Calculated properties

formula; symmetry; method; remark; result; experiment
ordered Mg₀.₅Zn₀.₅Cl₂; P2/m; SevenNet-0+D3(BJ) (machine-learned potential); -; "shear modulus (Hill average) 11.35 GPa; Young's modulus (Hill average) 28.98 GPa; Poisson's ratio (Hill average) 0.276"; -
HgMnS2; P3m1; DFT-PBE; not the ground state; "shear modulus (Hill average) 15.43 GPa; Young's modulus (Hill average) 42.32 GPa; elastic constant C11 75.59 GPa; elastic constant C12 46.63 GPa; elastic constant C13 39.45 GPa; elastic constant C33 89.87 GPa"; -
Zn₃PAs; Cmme; MACE-MPA-0 (machine-learned potential); -; "shear modulus (Hill average) 16.17 GPa; Young's modulus (Hill average) 45.04 GPa; Poisson's ratio (Hill average) 0.393; longitudinal speed of sound in a polycrystal 4.249 km/s; transverse speed of sound in a polycrystal 1.786 km/s; elastic Debye temperature 222.3 K"; -
Ga2AlNAs2; P3m1; MACE-MPA-0 (machine-learned potential); -; "shear modulus (Hill average) 33.15 GPa; Young's modulus (Hill average) 87.74 GPa; elastic constant C11 116.1 GPa; elastic constant C12 55.00 GPa; elastic constant C13 59.71 GPa; elastic constant C33 179.6 GPa"; -
Cu; Fm-3m; MEAM (force field); -; "shear modulus (Hill average) 51.49 GPa; Young's modulus (Hill average) 137.8 GPa; elastic constant C11 176.3 GPa; elastic constant C12 125.2 GPa; elastic constant C44 82.02 GPa; Poisson's ratio (Hill average) 0.339"; shear modulus = 48.3 GPa (fcc), Young's modulus = 117 GPa (bulk material), C11 = 168.4 GPa (single crystal, 300 K), C12 = 121 GPa (fcc, single crystal, 298 K), C44 = 74.64 GPa (fcc, 300 K, electromagnetic acoustic resonance), Poisson's ratio = 0.33 (fcc, approximate)
4H diamond (C); P63/mmc; DFT (LDA); -; "shear modulus (Hill average) 553.1 GPa; Young's modulus (Hill average) 1187 GPa; elastic constant C11 1242 GPa; elastic constant C12 107.3 GPa; elastic constant C13 37.83 GPa"; "C (cubic, Fd-3m): shear modulus = 532.23 GPa (298 K); C (diamond, Fd-3m): Young's modulus = 1200 GPa (approximate value)"
NaAgH2O2; Pma2; DFT-PBEsol; -; "shear modulus (Hill average) 13.94 GPa; Young's modulus (Hill average) 36.86 GPa; Poisson's ratio (Hill average) 0.322; longitudinal speed of sound in a polycrystal 3.441 km/s; transverse speed of sound in a polycrystal 1.763 km/s"; -
ordered Ba₀.₅Sr₀.₅Al₄; C2/m; PET-OMAD-S (machine-learned potential); -; "shear modulus (Hill average) 20.66 GPa; Young's modulus (Hill average) 54.58 GPa; Poisson's ratio (Hill average) 0.321; longitudinal speed of sound in a polycrystal 4.889 km/s; transverse speed of sound in a polycrystal 2.512 km/s; elastic Debye temperature 297.3 K"; -
Ag₈Cu₇Al; P3m1; EAM (force field); -; "shear modulus (Hill average) 32.15 GPa; Young's modulus (Hill average) 87.93 GPa; elastic constant C11 161.0 GPa; elastic constant C12 100.7 GPa; elastic constant C13 76.88 GPa; elastic constant C33 166.0 GPa"; -
Mg₂WGeO₆; R3; PET-OMat-S (machine-learned potential); -; "shear modulus (Hill average) 51.23 GPa; Young's modulus (Hill average) 135.7 GPa; elastic constant C11 213.6 GPa; elastic constant C12 133.8 GPa; elastic constant C13 67.55 GPa; elastic constant C33 204.4 GPa"; -
B2 CoFe; Pm3̄m; EAM (force field); -; "shear modulus (Hill average) 68.37 GPa; Young's modulus (Hill average) 182.9 GPa; elastic constant C11 221.8 GPa; elastic constant C12 170.8 GPa; elastic constant C44 129.0 GPa; Poisson's ratio (Hill average) 0.338"; -
ordered Mg₀.₄Zn₀.₆O; Imm2; MACE-MPA-0+D3(BJ) (machine-learned potential); -; "shear modulus (Hill average) 42.87 GPa; Young's modulus (Hill average) 116.2 GPa; Poisson's ratio (Hill average) 0.355; longitudinal speed of sound in a polycrystal 6.531 km/s; transverse speed of sound in a polycrystal 3.095 km/s; elastic Debye temperature 452.2 K"; -